Within SevenNet-0 (machine-learned potential), Ti₂W [I4/mmm] (-1.5% equibiaxial strain in (001)) is found to have a volume of 16.0 Å3/atom.

Within vdW-DF2, MoCu4 [I4/m] is found to have a volume of 14.0 Å3/atom.

Within PET-MAD-S 1.6 (machine-learned potential), Zr₂Se [P6₃/mmc] is found to have a volume of 22.1 Å3/atom. When Zr2Se (Pnnm) is measured, the volume is 19.98 Å³/atom (diffraction).

Within WC, KRbLaBiSe₄ [P2/m] is found to have a volume of 31.9 Å3/atom.

Within r2SCAN, HfTaNi₄Si₄ [Cmmm] is found to have a volume of 13.0 Å3/atom.

TiPtS₄ [P-3m1] was studied in r²SCAN+D3(BJ)-ATM, where its volume equals 19.4 Å3/atom.

Within HSE06, KClF₂ [P6₃/mmc] is found to have a volume of 23.4 Å3/atom.

PSeCl [P3m1] was studied in PBEsol+D3, where its volume equals 21.5 Å3/atom.

Within SevenNet-l3i5 (machine-learned potential), full-Heusler MnCo₂Sn (uniaxially strained by -3% along [110]) is found to have a volume of 13.4 Å3/atom. In the lab, unstrained MnCo2Sn (Fm-3m) shows a volume of 13.57 Å³/atom (diffraction).

YPd2Al [P63/mmc] (at 6 GPa) was studied in HSE12, where its volume equals 17.8 Å3/atom.

Within AM05, LiAs₃O₈ [C2/m] is found to have a volume of 11.9 Å3/atom.

Within HISS, Sc₄Al₃N₇ [R3m] is found to have a volume of 9.9 Å3/atom.

Within N12, ordered In₀.₆Ga₀.₄As [R3m] (+1.5% equibiaxial strain in (0001)) is found to have a volume of 26.4 Å3/atom.

ScZrZn [P4/nmm] was studied in HISS, where its volume equals 20.9 Å3/atom.

ferroelectric lithium metaniobate (P = 3 GPa) was studied in PET-OMat-S (machine-learned potential), where its volume equals 10.8 Å3/atom. In experiments on LiNbO3 (R3c) at ambient pressure, the volume is 10.63 Å³/atom (293 K, diffraction).

hafnium(IV) bromide (HfBr₄) [P2/c] was studied in rVV10, where its volume equals 31.9 Å3/atom.

Within PBEsol, TaSi [P2₁3] is found to have a volume of 15.6 Å3/atom.

Within PBEsol, Pb₂CdSSe₂ [Imm2] is found to have a volume of 25.4 Å3/atom.

Within HSE06, TiRuRhAl [Imm2] is found to have a volume of 13.7 Å3/atom.

Within rigid-ion Morse (force field), BaMgO2 [P4/mmm] is found to have a volume of 16.5 Å3/atom.

ZrW2Si2 [P4/mbm] was studied in r²SCAN+SOC, where its volume equals 15.6 Å3/atom.

Within MS1, BeMgZn₂S₄ [P-42m] (-1% equibiaxial strain in (100)) is found to have a volume of 18.9 Å3/atom.

Within HSE06, HfZrCS [R3m] is found to have a volume of 15.0 Å3/atom.

Within PBEsol, B2 iron monosilicide (P = 6 GPa) is found to have a volume of 10.0 Å3/atom.